DFT results

tetragonal WTiK₂N₄ [#82]
functional: HSE06
average volume per atom: 17.4 Å³/atom

rhombohedral FeCsF₆ [#166]
functional: HSE06
average volume per atom: 18.4 Å³/atom

tetragonal KHS (potassium hydrosulfide) [#107]
functional: PBE0
average volume per atom: 26.0 Å³/atom

rhombohedral HgCdSe₂ [#160]
functional: rVV10
average volume per atom: 30.9 Å³/atom

cubic BaY₂O₄ (barium yttrium oxide) [#227]
functional: PBEsol
average volume per atom: 17.2 Å³/atom

cubic BiCaAu [#216]
functional: r2SCAN
average volume per atom: 27.5 Å³/atom
lab value: volume = 26.80 Å³/atom (diffraction)

tetragonal Zn₂STe [#122]
functional: PBEsol
average volume per atom: 23.2 Å³/atom

tetragonal HgZnCuBTe₄ [#82]
functional: MACE-MPA-0 (machine-learned potential)
average volume per atom: 27.5 Å³/atom

orthorhombic Be₃HgS₂Se₂ [#25]
functional: PET-OMat-S (machine-learned potential)
average volume per atom: 18.6 Å³/atom

monoclinic GaAl₃TeSe₂S [#6]
functional: HSE06+D3(BJ)
average volume per atom: 24.5 Å³/atom

CuTe2S [Cm]
functional: r2SCAN
average volume per atom: 24.6 Å³/atom

AlB2-type hafnium diboride [#191], under uniaxial strain of +3% in the [112̄0] direction
functional: rev-vdW-DF2
average volume per atom: 10.1 Å³/atom
lab value: unstrained HfB2 (P6/mmm): volume = 9.90 Å³/atom (diffraction)

monoclinic Hg₂Cd₂SSe₂Te [#5]
functional: PET-OMat-S (machine-learned potential)
average volume per atom: 30.8 Å³/atom

tetragonal Ir₂BaSb₂ [#139]
functional: rVV10
average volume per atom: 25.9 Å³/atom

AgTaCl6 [R-3], at 1 GPa
functional: LAK
average volume per atom: 24.4 Å³/atom

Zn2SSe [P3m1], +0.5% biaxial strain in the (0001) plane
functional: OFR2
average volume per atom: 21.0 Å³/atom